Computed values

crystal & symmetry & case & theory & remark & result & experimental value \\
\hline
CdHgTe₃Zn & Imm2 & - & Stillinger-Weber (force field) & without LO-TO splitting & highest zone-center phonon frequency 258 cm-1 & - \\
MgO₆Zn₅ & P3m1 & - & GGA-PBE & - & lattice constant a 3.285 Å; lattice constant c 15.80 Å; density 5.029 g/cm³; mean distance to the nearest neighbour 1.997 Å & - \\
ordered Ba₀.₅Ca₀.₅ZrO₃ & P4/mmm & - & GW (G0W0@PBEsol) & - & calculated band gap 4.83 eV & - \\
Pb2TiMoO6 & Fm-3m & on the lattice of Ba2TiMoO6 & GGA-PBE & - & mean distance to the nearest neighbour 2.188 Å; mean distance from the Pb site to its 12 nearest neighbours 2.863 Å & - \\
LaAl4 & I4/mmm & - & GGA-PBE & - & resistivity times mean free path, ρλ (along c) 10.36 10⁻¹⁶ Ω m² & - \\
L10 NiCu & P4/mmm & +3% biaxial strain in the (100) plane & GGA-PBE & - & mean Fermi velocity 2.691 10⁵ m/s; energy relative to the unstrained cell 16.56 meV/atom & - \\
GeO₃Ti & Pm3̄m & - & GW (G0W0@PBE) & - & calculated band gap 3.23 eV & - \\
CGeSi₂ & Pmm2 & +4.5% shear strain between [100] and [001] & PBEsol+SOC & - & calculated band gap 0.00 eV & - \\
InO₃Sc & R3c & - & r2SCAN+D3(BJ)-ATM & - & elastic constant C33 245.8 GPa; elastic constant C44 77.82 GPa; Poisson's ratio (Hill average) 0.318; longitudinal speed of sound in a polycrystal 7.114 km/s; transverse speed of sound in a polycrystal 3.675 km/s; elastic Debye temperature 532.8 K & - \\
Sn2Ge5Pb & P3m1 & - & r²SCAN & - & formation energy 0.17 eV/atom & - \\
SiSSe & P1 & - & GGA-PBEsol & - & volume 23.6 Å³/atom & - \\
TaNbP2 & Imm2 & +2.25% uniaxial strain along [010], other dimensions held & PET-MAD-S 1.6 (machine-learned potential) & - & energy relative to the unstrained cell 7.564 meV/atom; uniaxial stress, positive in tension 6.652 GPa & - \\
ordered InTe₀.₅Se₀.₅ & R3m & - & PBE+D3(BJ) & - & lowest optical phonon at the zone centre (negative if imaginary) 35.72 cm⁻¹ & - \\
InSbSeTe₂ & - & free-standing 2D crystal, +1.5% biaxial strain in its plane & GGA-PBE & - & hole mass (harmonic mean over directions) 1.109 m_e; energy relative to the unstrained cell 3.061 meV/atom; mean in-plane stress, positive in tension 1.055 N/m & - \\
Ga₂InO₆Sc & P3̄m1 & - & GGA-PBE & - & mean electron effective mass 0.31 m_e & - \\
Al₃N₈V₃ & R3 & - & GGA-PBEsol & - & lattice constant a 9.699 Å; lattice constant c 5.856 Å; density 3.612 g/cm³; mean distance to the nearest neighbour 1.777 Å & - \\
Ta₂O₅ (tantalum(V) oxide) & Pmmn & - & RPBE & - & calculated band gap 2.43 eV & Ta2O5 (Amm2): band gap = 4.0 eV (powder, diffuse reflectance) \\
In₇Pt₃ & Im3̄m & - & DFT-LDA & doubtful & density of states within about 0.4 eV of the Fermi level 0.273 states/eV per atom & - \\
Al₅AuCo₂MnPt & Pm & - & PET-OMat-S (machine-learned potential) & without LO-TO splitting & highest zone-center phonon frequency 359 cm-1 & - \\
CsLuC2O6 & C2/c & -1% uniaxial strain along [100] & r²SCAN & - & volume 15.2 Å³/atom & - \\
Sc₂O₃ (scandium(III) oxide) & R3m & +1.2% uniaxial strain along [11-20] & GGA-PBEsol & - & volume 12.1 Å³/atom & unstrained Sc2O3 (Ia-3): volume = 11.96 Å³/atom (diffraction) \\
Li₃PTe₄ & I4̄2m & - & GGA-PBE & - & volume 30.0 Å³/atom & - \\
L12 Fe₃Pt & - & - & EAM (force field) & - & longitudinal speed of sound in a polycrystal 4.051 km/s; transverse speed of sound in a polycrystal 1.690 km/s; elastic Debye temperature 249.0 K & - \\
hexagonal close-packed palladium & - & at 4.5 GPa & r²SCAN & - & volume 14.7 Å³/atom & Pd (Fm-3m) at ambient pressure: volume = 14.71 Å³/atom (diffraction) \\
BaB₆ (barium hexaboride) & Pm3̄m & - & GGA-PBE & - & formation energy -0.42 eV/atom & formation enthalpy = -79.6 kcal/mol (298 K) \\
Mg3Zn2Cd3Te8 & Pm & - & DFT-LDA & - & calculated band gap 1.13 eV & - \\
Al₂GaP₃ & Cc & +3% biaxial strain in the (001) plane & PET-MAD-S 1.6 (machine-learned potential) & - & energy relative to the unstrained cell 19.52 meV/atom; mean in-plane stress, positive in tension 4.935 GPa & - \\
KO₄W₂ & Fd3̄m & at 3 GPa & GGA-PBE & - & density of states within about 0.4 eV of the Fermi level 1.086 states/eV per atom & - \\
gamma-lithium beryllium silicate & - & - & vdW-DF & - & calculated smallest direct gap 6.074 eV & - \\
ordered CdS₀.₅Se₀.₅ & P3m1 & +1.5% biaxial strain in the (0001) plane & PBE+D4 & - & energy relative to the unstrained cell 3.055 meV/atom; mean in-plane stress, positive in tension 1.212 GPa & - \\
ordered YTa₀.₅Nb₀.₅O₄ & C2 & -1% biaxial strain in the (001) plane & GGA-PBEsol & doubtful & mean electron effective mass 2.02 m_e & - \\
ScInAl2O6 & P-3m1 & at 3 GPa & HSE & - & calculated band gap 4.74 eV & - \\